Formula  Symmetry  Theory  Remark  Result  expt.
ordered W$_{0.5}$Mo$_{0.5}$S$_2$  Pmma, #51  HSE06+D3  -  density 6.350 g/cm³; mean distance to the nearest neighbour 2.384 Å  -
TiCuAg$_3$Al  Amm2, #38  MACE-MPA-0 (machine-learned potential)  -  volume 16.1 Å³/atom  -
ordered Hg$_{0.2}$Zn$_{0.8}$S$_{0.6}$Se$_{0.4}$  Imm2, #44  PET-OMat-S (machine-learned potential)  -  lowest optical phonon at the zone centre (negative if imaginary) 32.57 cm⁻¹  -
Ba$_3$SeO$_6$  R$\bar{3}$, #148  SevenNet-l3i5 (machine-learned potential)  -  elastic constant C44 29.13 GPa; Poisson's ratio (Hill average) 0.394; longitudinal speed of sound in a polycrystal 4.493 km/s; transverse speed of sound in a polycrystal 1.880 km/s; elastic Debye temperature 248.3 K  -
Ag2Sn3SiAs6  P1  LDA  doubtful: it includes the strain energy of another functional's geometry  energy of formation 0.06 eV/atom  -
NbW$_2$Re$_4$  I4mm, #107  LDA  -  density of states within about 0.2 eV of the Fermi level 0.865 states/eV per atom  -
UNiGa$_5$  P4/mmm, #123  PBEsol  not the ground state  density of states within about 0.2 eV of the Fermi level 0.969 states/eV per atom; spin polarisation near the Fermi level 45.27 %  -
C$_2$H$_{18}$CdN$_2$O$_{12}$S$_2$  P$\bar{1}$, #2  rVV10  -  volume 9.1 Å³/atom  volume 9.09 Å³/atom (293 K, diffraction)
EuRuAs  P4/nmm, #129  HSE06+D3(BJ)  -  volume 19.9 Å³/atom  -
La$_2$SnI$_2$  R$\bar{3}$m, #166  TPSS  doubtful: the gap is so narrow that the bands may be inverted  mean electron mass 0.29 m_e  -
CdCN$_2$ (cadmium cyanamide)  R$\bar{3}$m, #166  HSE06  -  theoretical band gap 3.59 eV  -
CaScTl$_6$  P4/mmm, #123  PBEsol  -  energy of formation -0.22 eV/atom  -